Simulation summary

* Fe-Pt-Pd-Ni compound Fe3PtPdNi (space group Pmm2): PET-OMat-S (machine-learned potential) bulk elastic modulus 97 GPa
* GeSi2O6 (space group C2): GW (G₀W₀@PBE) computed band gap E_g 7.87 eV
* Cd3SeTe2 (space group P3m1), under 1.5 GPa pressure: PBE+D3 softest optical mode frequency at q = 0 (negative if unstable) 19.31 cm⁻¹
* rutile NbO2 (space group P42/mnm): TPSS Fermi-level density of states 0.515 states/eV per atom
* YScSi2O7 (space group C2/m), C2 ordered phase, 67% dissimilar pairs: GGA-PBE energy per atom referenced to the C2-ordered phase with 100% unlike pairs 0.640 meV atom⁻¹
* alpha-FeSO4, alternating spin-up and spin-down (110) planes: GGA-PBE net magnetic moment μ 0.00 Bohr magnetons per atom
* Al (space group Fm-3m): GGA-PBEsol density of states within about 0.2 eV of the Fermi energy 0.403 states/eV per atom, avg. Fermi velocity v_F 14.19 10⁵ m/s
* ordered KNaSi0.25Ge0.75As2 (space group C2): GGA-PBE (remark: doubtful: the k-points may have missed a band edge, or a crossing of bands) effective mass of electrons 0.15 m_e
* cobalt platinum germanide CoPtGe2 (space group P2_1): GGA-PBEsol ΔH_f -0.22 eV atom⁻¹
* Hf8Al2C3N3 (space group P3m1): PET-OMat-S (machine-learned potential) mean atomic volume 14.2 Å³ per atom
* magnesium lanthanum indium oxide MgLaInO4 (space group I4mm): r2SCAN meta-GGA ρ_calc 6.426 g/cc, average nearest-neighbor distance 2.012 Å, cell parameter a 3.850 Å, c-axis lattice parameter 11.92 Å, In-site bond length averaged over the 9 nearest neighbours 2.550 Å
* InGa2As3 (space group Imm2), -0.5% biaxial strain in the (010) plane: GFN1-xTB (tight binding) mean atomic volume 24.3 Å³ per atom
* CsYMn2O6 (space group P-6m2): GGA-PBE density of states within about 0.2 eV of the Fermi energy 0.128 states/eV per atom, spin polarization ratio near the Fermi energy 18.73 %, largest atomic spin magnetic moment 2.666 μB
* lead mercury telluride Pb2Hg3Te5 (space group I-4m2): DFT-LDA mean atomic volume 37.7 Å³ per atom
* MgGaAlSe4 (space group I-4): r2SCAN meta-GGA mean atomic volume 25.6 Å³ per atom
* zinc-blende Si0.5Ge0.5 (space group F-43m), under biaxial strain of -1.6% in the (001) plane: optB88-vdW energy difference ΔE with respect to the unstrained lattice 5.230 meV atom⁻¹, average in-plane stress (tensile positive) -2.421 GPa
* barium magnesium hafnium arsenide Ba3Mg2Hf3As10 (space group Amm2), in the unit cell of Ba3Mg2Hf3Sb10: GGA-PBE density of states within about 0.4 eV of the Fermi energy 0.388 states/eV per atom
* Ta4C3N (space group Pm-3m): GGA-PBEsol ΔH_f -0.87 eV atom⁻¹
* Tl3AsSe3 (space group R3m): HSEsol computed minimum direct band gap 1.223 eV; vs experiment: band gap = 1.3 eV
* MgZnO2 (space group P3m1): GGA-PBE mean atomic volume 12.3 Å³ per atom
* potassium tin bromide K2SnBr6 (space group P2_1/c): GGA-PBE ΔH_f -1.29 eV atom⁻¹; vs experiment: formation enthalpy = -1214 kJ/mol (at 298 K, by solution calorimetry)
* wurtzite AlP (space group P6_3mc): GGA-PBEsol softest optical mode frequency at q = 0 (negative if unstable) 99.10 cm⁻¹
* oP10-CrB4: revTPSS mean atomic volume 7.2 Å³ per atom; vs experiment: CrB4 (Immm): volume = 7.45 Å³/atom (diffraction)
* ordered SrHf0.5Ti0.5O3 (space group Amm2): GGA-PBEsol longest Sr–X distance (X = first-shell neighbor) 3.092 Å
* ordered MoSe1.5Te0.5 (space group P3m1), uniaxial [11-20] strain of -1.5%, laterally clamped: HSE06@PBE computed minimum direct band gap 1.760 eV; vs experiment: MoSe1.5Te0.5 (alloy, P63/mmc): optical gap = 1.42 eV (1 layer, photoluminescence peak)
* Re-Mn-Pt compound ReMn5Pt2 (space group Amm2): GGA-PBEsol cell parameter a 4.074 Å, length of lattice vector b 5.272 Å, c-axis lattice parameter 8.998 Å, ρ_calc 14.63 g/cc, average nearest-neighbor distance 2.429 Å, shortest Pt nearest-neighbour distance 2.531 Å
* t-ZrO2, under biaxial strain of +2.4% in the (001) plane: HSE06@PBE computed band gap E_g 5.58 eV; vs experiment: unstrained ZrO2 (tetragonal, P42/nmc): band gap = 5.8 eV
* zinc-blende CdTe (space group F-43m): Stillinger-Weber (force field) mean atomic volume 34.4 Å³ per atom; vs experiment: volume = 34.01 Å³/atom (diffraction)
* zinc-blende InP, uniaxially strained by -1% along [111]: GFN1-xTB (tight binding) mean atomic volume 26.5 Å³ per atom; vs experiment: unstrained InP (F-43m): volume = 25.03 Å³/atom (diffraction)
* HgPb3STe3 (space group Pmm2): DFT-LDA bulk elastic modulus 41 GPa
* Hf3Nb3C4 (space group P3m1), at 4 GPa: GGA-PBEsol mean atomic volume 13.6 Å³ per atom
* Ge3Hf3N8 (space group P-6): GGA-PBE effective mass of electrons 0.33 m_e